crystal & symmetry & functional & volume per atom [Å³/atom] & experimental value \\
\hline
Ag$_{2}$GaAlSe$_{4}$ & I$\bar{4}$ & HSEsol & 24 & - \\
Rb15Ag8Tb8CuCl48 & R3m & r2SCAN meta-GGA & 30 & - \\
BiRhHf$_{16}$Ti$_{6}$O$_{48}$ & Cmmm & r2SCANh & 12 & - \\
LaNiGe & P4/nmm & r2SCAN meta-GGA & 21 & - \\
Ca$_{3}$ZnSi$_{2}$ & Pnma & r2SCAN meta-GGA & 25 & - \\
Li$_{2}$Ba$_{4}$OF$_{8}$ & P4/mmm & r2SCAN meta-GGA & 17 & - \\
LiTa$_{3}$O$_{8}$ & C2/c & r2SCAN meta-GGA & 11 & volume 11.41 Å³/atom (diffraction) \\
Sr$_{3}$GeO$_{5}$ & P4/ncc & r2SCAN+rVV10 & 15 & - \\
Sb$_{2}$O$_{3}$ & P2$_{1}$/c & r2SCAN+rVV10 & 17 & Sb2O3 (Fd-3m): volume 17.17 Å³/atom (diffraction) \\
Cs2NaAs & P63/mmc & r2SCAN+rVV10 & 39 & - \\
Ac3Cu4Si4 & Immm & r2SCAN meta-GGA & 21 & - \\
HfZrNi6 & P-6m2 & r2SCAN meta-GGA & 13 & - \\
KIrPtGeAs & Imm2 & r2SCAN meta-GGA & 22 & - \\
CaSn$_{3}$Te$_{4}$ & I$\bar{4}$3m & r2SCAN meta-GGA & 33 & - \\
AuInSe$_{2}$ & R$\bar{3}$m & HSE06 hybrid DFT & 28 & - \\
Mg$_{14}$CdPb & P$\bar{3}$m1 & r2SCAN meta-GGA & 23 & - \\
Ca$_{5}$In$_{2}$Pb$_{13}$ & P4/m & r2SCAN meta-GGA & 29 & - \\
RbGaSe2 & C2/c & r2SCAN+rVV10 & 31 & - \\
ordered Na$_{0.875}$Li$_{0.125}$ & P4/nmm & r2SCAN meta-GGA & 35 & - \\
CsTaTeO6 & Imma & HSE06 hybrid DFT & 15 & - \\
Cs$_{2}$Li$_{4}$SrGe$_{24}$P$_{24}$ & P4/m & r2SCAN+rVV10 & 23 & - \\
LiLu$_{2}$I$_{3}$ & I4/mmm & r2SCAN meta-GGA & 31 & - \\
Lu$_{2}$BiO$_{2}$ & I4/mmm & r2SCAN+rVV10 & 19 & - \\
Ti17Ir18Sn & P4/mmm & DFT (PBEsol) & 15 & - \\